First-principles data

According to DFT (r2SCAN), NaBiV2O6 [P1] has a total magnetic moment per atom of 0.00 μB/atom.
According to HSE06@PBE, GeSi2N4 [P21/m] (+2% equibiaxial strain in (001), other strain components zero) has a calculated energy gap of 4.52 eV.
According to PET-OMAD-S (machine-learned potential), Pt2GeSi [Pmc21] (+3% shear strain between [100] and [001]) has a strain-induced change in total energy of 2.096 meV atom⁻¹ and a shearing stress (τ) of 1.450 GPa.
At the DFT (PBE) level, HfZrTiO6 [Imm2] (remark: doubtful) shows an electron effective mass m* of 1.75 mₑ.
According to DFT (LDA), MoVC [P3m1] has a DOS near EF (about ±0.2 eV) of 0.468 states/eV per atom and a mean carrier speed at the Fermi energy of 4.759 10⁵ m/s.
At the DFT (PBE) level, TaMo [Pm-3m] shows a unit-cell edge length a of 3.230 angstrom, a ρ_calc of 13.65 g/cc, a mean nearest-neighbour distance of 2.797 angstrom, a shortest Ta–neighbor distance in the first coordination shell of 2.797 angstrom and a longest Ta bond length in the first coordination shell of 2.797 angstrom.
According to WC, SrAl2TiO6 [P4/mmm] has a calculated direct band gap of 0.892 eV.
According to DFT (r2SCAN), NaAgO [I4/mmm] has an electron effective mass m* of 0.58 mₑ.
According to HSE06@PBE, SnPtS4 [P3m1] (uniaxial strain ε = -1.6% along [11-20]) (remark: doubtful: the k-points may have missed a band edge, or a crossing of bands) has a calculated direct band gap of 2.139 eV.
At the GFN1-xTB (tight binding) level, ordered InP0.2As0.8 [Cm] shows a minimum optical phonon frequency ω_min at the Γ point (imaginary modes negative) of 21.93 cm⁻¹.
According to DFT (PBEsol), Ge5Si7 [P3m1] (uniaxial strain ε = -2% along [1-100]) has a strain-induced change in total energy of 3.654 meV atom⁻¹ and a uniaxial normal stress (compression negative) of -2.792 GPa.
At the DFT (PBE) level, Mg [Im-3m] shows a ρ_calc of 1.768 g/cc, a mean nearest-neighbour distance of 3.095 angstrom, a unit-cell edge length a of 3.574 angstrom and a shortest Mg–X distance (X any atom) of 3.095 angstrom. As measured, Mg (P63/mmc) has a density of 1746 kg/m³ (293 K).
According to DFT (PBEsol), In4SbAs3 [P3m1] (-0.8% biaxial strain in the (0001) plane) has a unit-cell edge length a of 4.339 angstrom, a c of 14.46 angstrom, a ρ_calc of 5.677 g/cc, a mean nearest-neighbour distance of 2.656 angstrom, a shortest Sb–neighbor distance in the first coordination shell of 2.744 angstrom and a longest Sb bond length in the first coordination shell of 2.819 angstrom.
At the DFT (PBE) level, L12 PtNi3 [Pm-3m] shows a C12 of 165.2 GPa, a C44 of 121.9 GPa, a maximum atom-resolved spin moment of 0.719 Bohr magnetons, a Poisson's ratio (Voigt–Reuss–Hill average) of 0.306, an aggregate compressional wave velocity VP of 5.078 km/s and a polycrystalline transverse sound velocity of 2.683 km/s.
At the DFT (LDA) level, ordered TiGe0.25Si1.75 [C2] (uniaxial strain ε = +1% along [001]) (remark: doubtful: the average over energy may be far from the value at the Fermi level itself, and can even change the other way) shows a DOS near EF (about ±0.4 eV) of 0.366 states/eV per atom.
At the LDA (VWN) level, Ge2Ga2Te5 [P-3m1] (at 3 GPa) shows a DOS at the Fermi level of 0.396 states/eV per atom.
At the DFT (PBEsol) level, Pt2Si [I4/mmm] (+2.4% uniaxial strain along [100]) shows a DOS near EF (about ±0.2 eV) of 0.267 states/eV per atom, a mean carrier speed at the Fermi energy of 9.848 10⁵ m/s, a strain-induced change in total energy of 4.109 meV atom⁻¹ and a uniaxial normal stress (compression negative) of 3.815 GPa.
According to PBE+D3(BJ), WMoS2Se2 [P-6m2] (+3% biaxial strain in the (0001) plane) (remark: without LO-TO splitting) has a highest Γ-point phonon frequency of 439 cm⁻¹.
At the DFT (PBEsol) level, Na3V6N11 [P4bm] shows a unit-cell edge length a of 10.44 angstrom, a c of 5.064 angstrom, a ρ_calc of 3.180 g/cc, a mean nearest-neighbour distance of 1.907 angstrom, a shortest Na–neighbor distance in the first coordination shell of 2.619 angstrom and a longest Na bond length in the first coordination shell of 3.160 angstrom.
At the HSE06@PBE level, Ga3AlB2N6 [Cm] shows a calculated energy gap of 2.82 eV.
At the rVV10 level, TiReTe4 [P-6m2] (at 0.5 GPa) shows a calculated energy gap of 0.00 eV.
At the GLLB-SC level, PbSiO3 [Pm-3m] (-1.6% biaxial strain parallel to (111)) shows a mh* (harmonic average over directions) of 0.591 mₑ.
According to rVV10, Pt3SSe5 [P3m1] (+2% biaxial strain in the (0001) plane) has a DOS near EF (about ±0.2 eV) of 0.216 states/eV per atom.
At the r2SCAN+D4 level, AgCuAs2Te2 [Pmn21] shows a calculated energy gap of 0.00 eV.
At the DFT (PBEsol) level, MnVAsBi [P3m1] (in the unit cell of MnVAsSb) shows a DOS near EF (about ±0.2 eV) of 0.652 states/eV per atom, a mean carrier speed at the Fermi energy of 2.286 10⁵ m/s, a spin polarization near EF of 4.89 % and a maximum atom-resolved spin moment of 2.700 Bohr magnetons.
According to DFT (PBE), Pb3HfTi2O9 [P4/mmm] has an electron effective mass m* of 0.75 mₑ.
At the GFN1-xTB (tight binding) level, Ti [Fm-3m] shows an atomic volume of 18.3 A^3/atom. When Ti (P63/mmc) is measured, the volume is 17.66 Å³/atom (diffraction).
According to EAM (force field), ordered W0.8Mo0.2 [C2/m] (+1.6% biaxial strain parallel to (100)) has a strain-induced change in total energy of 13.28 meV atom⁻¹ and an average in-plane stress (tensile positive) of 8.210 GPa.
At the DFT (PBEsol) level, IrCoAl2 [P4/mmm] shows a unit-cell edge length a of 2.921 angstrom, a c of 5.796 angstrom, a ρ_calc of 10.25 g/cc, a mean nearest-neighbour distance of 2.498 angstrom, a shortest Co–neighbor distance in the first coordination shell of 2.473 angstrom and a longest Co bond length in the first coordination shell of 2.473 angstrom.
At the PBE+U level, Gd3Ag2Al7 [R-3m] shows a formation energy from the elements of -0.45 eV/atom.
According to DFT (PBE), Mn3NiAs [P4/mmm] (remark: not the ground state; doubtful: it includes the strain energy of another functional's geometry) has a formation energy from the elements of 0.67 eV/atom.
According to DFT (PBEsol), MgS [P63mc] has an electron effective mass m* of 0.25 mₑ.